rhombohedral Li4CoCuIn2 (R3m) was studied in MACE-MPA-0 (machine-learned potential), where its atomic volume equals 15.6 Å³ per atom. monoclinic Li7Mn4CoO12 (C2) (+1% biaxial strain in the (001) plane) was studied in DFT (PBEsol) (remark: not the ground state), where its atomic volume equals 8.5 Å³ per atom. Within DFT (PBEsol), hexagonal Mg2Ni (P6222) (-0.5% biaxial strain in the (11-20) plane) is found to have an atomic volume of 16.5 Å³ per atom. Measurements on unstrained Mg2Ni (P6222) find a volume of 17.25 Å³/atom (diffraction). hexagonal ordered GaTe0.5Se0.5 (P-6m2) (-1.2% biaxial strain in the (0001) plane) was studied in DFT-LDA, where its atomic volume equals 26.1 Å³ per atom. tetragonal ordered InAs0.5Sb0.5 (P-4m2) was studied in PET-OMAD-S (machine-learned potential), where its atomic volume equals 24.5 Å³ per atom. trigonal TiWC (P3m1) (at 10 GPa) was studied in DFT (PBE), where its atomic volume equals 12.2 Å³ per atom. trigonal Ga3PAs2 (P3m1) (-2% uniaxial strain along [1-100]) was studied in DFT (PBEsol), where its atomic volume equals 21.5 Å³ per atom. Within Stillinger-Weber (force field), monoclinic Hg4Zn2Se3Te3 (Pm) (+3% biaxial strain in the (100) plane) is found to have an atomic volume of 29.7 Å³ per atom. Ta2NbSi6 (C222) (+1.5% biaxial strain in the (001) plane) was studied in CHGNet 0.3.0 (machine-learned potential), where its atomic volume equals 15.0 Å³ per atom. rutile tin dioxide (P42/mnm) (+1.2% biaxial strain in the (110) plane) was studied in DFT (PBE), where its atomic volume equals 12.9 Å³ per atom. In experiments on unstrained SnO2 (P42/mnm), the volume is 11.91 Å³/atom (diffraction). trigonal ordered Mg0.5Zn0.5O (P3m1) was studied in PW91, where its atomic volume equals 12.3 Å³ per atom. Within DFT (PBE), tetragonal PZT 50/50 (Pb2ZrTiO6) (P4/mmm) is found to have an atomic volume of 13.6 Å³ per atom. Heusler LiAg2Sn was studied in DFT (PBE), where its atomic volume equals 18.7 Å³ per atom. Experiment gives LiAg2Sn (Fm-3m) a volume of 17.90 Å³/atom (293 K, diffraction). orthorhombic VTaGe4 (Pmc21) (-1% uniaxial strain along [001]) was studied in DFT (PBEsol), where its atomic volume equals 15.8 Å³ per atom. Within DFT (PBEsol), tetragonal ordered Al0.5In0.5 (P4/mmm) is found to have an atomic volume of 21.1 Å³ per atom. cubic YSn3 (Pm-3m) was studied in r2SCAN meta-GGA, where its atomic volume equals 25.9 Å³ per atom. rhombohedral V2CoNiSi8 (R3m) was studied in DFT (PBE), where its atomic volume equals 14.1 Å³ per atom. Within MEAM (force field), B2 NiAl (Pm-3m) (+1% biaxial strain in the (001) plane) is found to have an atomic volume of 12.0 Å³ per atom. In the lab, unstrained NiAl (Pm-3m) shows a volume of 11.96 Å³/atom (diffraction). trigonal Hf2NbO6 (P-3m1) (-1.5% biaxial strain in the (0001) plane) was studied in r2SCAN meta-GGA, where its atomic volume equals 10.4 Å³ per atom. hexagonal niobium nitride (NbN) (P63mc) was studied in MACE-MPA-0 (machine-learned potential), where its atomic volume equals 13.0 Å³ per atom. Experiment gives NbN (Fm-3m) a volume of 10.47 Å³/atom (diffraction). Within DFT (PBEsol), CaAl2PbO6 (P4/mmm) (at 1.5 GPa) is found to have an atomic volume of 10.4 Å³ per atom. Within PBE+U, orthorhombic Li2Tl3VF9 (Pmc21) is found to have an atomic volume of 16.8 Å³ per atom. rhombohedral TiNbC2 (R-3m) was studied in DFT (PBE), where its atomic volume equals 10.7 Å³ per atom. monoclinic CdZnW2O8 (P2) was studied in PET-OMat-S (machine-learned potential), where its atomic volume equals 12.4 Å³ per atom. hcp Ir (P63/mmc) (at 20 GPa) was studied in DFT-LDA, where its atomic volume equals 13.4 Å³ per atom. In experiments on Ir (Fm-3m) at ambient pressure, the volume is 14.15 Å³/atom (diffraction). rhombohedral indium monoselenide (+3% uniaxial strain along [0001]) was studied in optB88-vdW, where its atomic volume equals 31.5 Å³ per atom. Within PET-OMAD-S (machine-learned potential), rhombohedral Mg5Pb (R32) is found to have an atomic volume of 23.2 Å³ per atom. cotunnite (lead chloride) (Pnma) was studied in DFT (PBEsol), where its atomic volume equals 25.5 Å³ per atom. Measurements on it find a volume of 25.91 Å³/atom (diffraction). Within DFT (PBE), Mn3IrN (P-4m2) is found to have an atomic volume of 11.5 Å³ per atom. Measurements on Mn3IrN (Pm-3m) find a volume of 11.98 Å³/atom (diffraction). orthorhombic CoNiGe2 (Pmc21) (+1% biaxial strain in the (100) plane) was studied in DFT (PBE), where its atomic volume equals 13.5 Å³ per atom. cubic lanthanum hexaboride (LaB6) (Pm-3m) (+0.75% uniaxial strain along [001]) was studied in r2SCAN meta-GGA, where its atomic volume equals 10.3 Å³ per atom. When unstrained LaB6 (Pm-3m) is measured, the volume is 10.26 Å³/atom (diffraction). Within MACE-MPA-0 (machine-learned potential), Li2InScO4 (P-3m1) is found to have an atomic volume of 13.4 Å³ per atom.